| Compound | Space group | System | Method | Remark | Result | measured |
|---|---|---|---|---|---|---|
| Sb2 Te3 | R-3m, rhombohedral | 2D sheet, 2 layers | PBE+D3(BJ) | - | calculated lowest direct band-gap energy E_dir 0.420 eV | - |
| As1 Mg1 P1 Si1 | I2₁2₁2₁, orthorhombic | - | PET-OMat-S (machine-learned potential) | - | volume per atom 22.6 Å³ per atom | - |
| C2 W1 Zr1(11-20) | P-6m2, hexagonal | 9.1 Å film | r2SCAN meta-GGA | doubtful: it includes the strain energy of another functional's geometry | E_surf 2.56 J/m² | - |
| rhombohedral LiNbO₃(11-20) | R3c, rhombohedral | 7.8 Å film | DFT (PBE) | - | calculated energy gap 3.07 eV | bulk LiNbO3 (trigonal, R3c): band gap = 4.0 eV |
| ordered Zr₀.₅Ti₀.₅Sn(100) | Pmn2₁, orthorhombic | 4.2 Å film | DFT (PBEsol) | - | E_surf 1.26 J/m² | - |
| fluorite ThO₂ | - | nitrogen at the oxygen position, 1 in 16 | HSE06 hybrid DFT | - | calculated largest energy gap near the Fermi level 4.934 eV; calculated HOMO-LUMO gap 0.000 eV; total magnetic moment per cell 1 μB; largest atomic spin magnetic moment 0.644 μB | undoped ThO2 (Fm-3m): band gap = 5.75 eV |
| Au | Fm-3m | (111) surface, 9.5 Å film | DFT (PBEsol) | - | mean density of states in a window of roughly ±0.2 eV centred on EF 0.310 states/eV per atom | - |
| Al2 Cu1 Ni1(110) | P4/mmm, tetragonal | 4.1 Å film | optB86b-vdW | - | mean density of states in a window of roughly ±0.2 eV centred on EF 0.361 states/eV per atom | - |
| ordered MoS₁.₅Te₀.₅ | Cm, monoclinic | - | PET-OMat-S+D3(BJ) (machine-learned potential) | - | wavenumber of the lowest-lying optical phonon at the Brillouin zone centre (negative if imaginary) 72.49 cm^-1 | - |
| Pt3PdSi4 | Pm | Ga substituting for Si (site 3 of 4), 1 in 16 | r2SCAN meta-GGA | - | mean density of states in a window of roughly ±0.4 eV centred on EF 0.235 states/eV per atom | - |
| Janus SnSSe | P3m1, trigonal | - | DFT-LDA | - | volume per atom 23.2 Å³ per atom | - |
| Pd5CaSe | P4/mmm | Al substituting for Ca, 1 in 4 | DFT (PBEsol) | - | lattice parameter along the a axis 4.026 angstrom; unit cell dimension c 7.021 angstrom; average bond length at the dopant site (12 nearest neighbors) 2.773 angstrom; ΔV_atom/V_atom -1.959 % | - |
| Al3 Cu1 Pr1(100) | I4mm, tetragonal | 4.2 Å film | DFT (PBEsol) | - | workfunction 4.05 eV | - |
| Bi1 In1 N4 Sc2 | P4/mmm, tetragonal | neutral bismuth vacancy, 32-atom cell | DFT (PBEsol) | - | mean density of states in a window of roughly ±0.4 eV centred on EF 0.134 states/eV per atom | - |
| ordered SnS₁.₂₅Se₀.₇₅ | Pm, monoclinic | - | HSE06@PBE | - | calculated largest energy gap near the Fermi level 1.211 eV; calculated HOMO-LUMO gap 1.211 eV | SnS1.25Se0.75 (alloy, P-3m1): optical gap = 1.71 eV (300 K, piezoreflectance) |
| Nb1 S1 Se1 | P-6m2, hexagonal | - | GFN1-xTB (tight binding) | - | mean density of states in a window of roughly ±0.4 eV centred on EF 1.069 states/eV per atom | - |